Task: estimate the PET-OMat-S (machine-learned potential) result for GaZnCo₆Si₄ [P6/mmm] (remark: without LO-TO splitting).
Answer: ω_max(Γ) 469 1/cm

Task: estimate the WC result for TaNb3VN5 [P3m1] (remark: doubtful: it includes the strain energy of another functional's geometry).
Answer: formation enthalpy -1.33 eV per atom

Q: What does HISS give for Al₆CuTi [P4/mmm] (remark: without LO-TO splitting)?
A: The ω_max(Γ) is 340 1/cm.

Q: What does DFT-PBEsol give for InNaRb₂I₄ [P2/m] (+1.5% biaxial strain in the (100) plane)?
A: The strain energy is 0.861 meV per atom and the mean biaxial stress (tension positive) is 0.215 GPa.

Q: What does DFT-PBEsol give for KNaBaSn [F-43m]?
A: The lowest Γ-point phonon frequency excluding acoustic modes (imaginary reported as negative) is 83.73 1/cm.

Task: estimate the PBEsol+DMFT result for RuYK₂O₆ [Fm-3m].
Answer: largest paramagnetic-state d-shell local moment at long times 0.465 μB, largest equal-time local magnetic moment of any d shell 1.754 μB and quasiparticle mass enhancement 1.232

Q: What does DFT-HSE06 give for D022 titanium trialuminide (remark: doubtful: it includes the strain energy of another functional's geometry)?
A: The formation enthalpy is -0.44 eV per atom.
Experiment gives TiAl3 (I4/mmm) a formation enthalpy of -35 kcal/mol (298 K).

Task: estimate the DFT-PBEsol result for GaAlIn₂As₂Sb₂ [Pm] (-3% biaxial strain in the (001) plane) (remark: without LO-TO splitting).
Answer: ω_max(Γ) 335 1/cm

Task: estimate the DFT-r2SCAN result for AgCuAu₆Sc₄ [I4mm].
Answer: D(E) averaged from about 0.4 eV below to about 0.4 eV above E_F 0.334 states/eV per atom

Task: estimate the DFT-r2SCAN result for Sr2PtO4 [Imma].
Answer: crystallographic density D_x 6.436 g/cm^3, mean nearest-neighbour distance 2.137 Å, cell length a 6.526 Å, b 6.938 Å, unit cell dimension c 9.901 Å and mean first-shell distance at the Sr site 2.434 Å

Q: What does vdW-DF-cx give for C₂ClNO [P-1] (at 6 GPa)?
A: The lowest Γ-point phonon frequency excluding acoustic modes (imaginary reported as negative) is 113.2 1/cm.

Q: What does DFT-HSE06 give for InAu₃Sc₄ [R-3m] (at 3 GPa) (remark: without LO-TO splitting)?
A: The ω_max(Γ) is 233 1/cm.

Task: estimate the HISS result for Ga₃AlY₄O₁₂ [P-1].
Answer: calculated bandgap energy 7.60 eV

Task: estimate the DFT-r2SCAN result for NaICl2 [C2/c] (+2% biaxial strain in the (001) plane, other dimensions held) (remark: without LO-TO splitting).
Answer: ω_max(Γ) 256 1/cm

Q: What does DFT-PBEsol give for NiSiGe [F-43m]?
A: The lowest Γ-point phonon frequency excluding acoustic modes (imaginary reported as negative) is 227.6 1/cm, the electron-phonon interaction constant lambda is 0.334 and the conduction-electron mean free path at 300 K is 10.74 nm.

Task: estimate the HSE12s result for Ca2STe [R3m].
Answer: calculated smallest direct gap 2.946 eV

Task: estimate the DFT-PBEsol result for V2MnRu3 [P4/mmm] (remark: not the ground state).
Answer: net magnetic moment μ 0.71 μB/atom

Task: estimate the DFT-PBEsol result for MgInPd₂ [Fm-3m].
Answer: atomic volume 16.3 Å³/atom

Q: What does r2SCAN-L give for MoZrS₄ [Cm]?
A: The D(E) averaged from about 0.2 eV below to about 0.2 eV above E_F is 0.596 states/eV per atom.

Task: estimate the BEEF-vdW result for RuB (ruthenium monoboride) [I4₁md].
Answer: calculated bandgap energy 0.00 eV

Q: What does DFT-r2SCAN give for Zr₂N₂Te [P6₃/mmc] (+2% biaxial strain in the (0001) plane)?
A: The D(E) averaged from about 0.2 eV below to about 0.2 eV above E_F is 0.067 states/eV per atom, the strain energy is 11.13 meV per atom and the mean biaxial stress (tension positive) is 5.123 GPa.

Task: estimate the MACE-MPA-0 (machine-learned potential) result for PbNi₅ [R32].
Answer: atomic volume 12.8 Å³/atom

Task: estimate the rMS-RPBEl result for MoPt3 [I4/mmm].
Answer: formation enthalpy -0.32 eV per atom

Task: estimate the DFT-r2SCAN result for GaAlPSb [Pmm2] (+2% biaxial strain in the (010) plane).
Answer: cell length a 4.062 Å, b 4.186 Å, unit cell dimension c 5.936 Å, crystallographic density D_x 4.103 g/cm^3, mean nearest-neighbour distance 2.487 Å and shortest Al–neighbor distance in the first coordination shell 2.428 Å

Task: estimate the DFT-HSE06 result for B2 RuZr.
Answer: atomic volume 17.1 Å³/atom
Experimentally, it has a volume of 17.21 Å³/atom (diffraction).

Q: What does DFT-HSE06 give for PbCs₂Cl₂At₂ [I4/mmm] (at 6 GPa) (remark: without LO-TO splitting)?
A: The ω_max(Γ) is 228 1/cm.

Q: What does DFT-PBEsol give for Cd₂Be₂S₃Te [R3m]?
A: The atomic volume is 21.3 Å³/atom.

Task: estimate the rVV10 result for Sn₃Se₄Te₂ [P3m1].
Answer: lowest Γ-point phonon frequency excluding acoustic modes (imaginary reported as negative) 17.78 1/cm

Task: estimate the MACE-MPA-0 (machine-learned potential) result for Ir₂Zr [Cmmm] (on the lattice of TiIr2) (remark: without LO-TO splitting).
Answer: ω_max(Γ) 282 1/cm

Q: What does HLE16 give for CsKRb2Li4Te4 [I4mm] (-1.5% biaxial strain in the (001) plane)?
A: The relative permittivity ε_r (electronic contribution, averaged over directions) is 3.573, the directionally averaged long-wavelength refractive index is 1.890 and the birefringence Δn (n_e − n_o) is -0.074.

Q: What does DFT (LDA) give for SrCaSe6 [P-4]?
A: The formation enthalpy is -0.99 eV per atom.

Task: estimate the DFT-PBEsol result for K2CaSn2S4 [C2/m].
Answer: formation enthalpy -1.12 eV per atom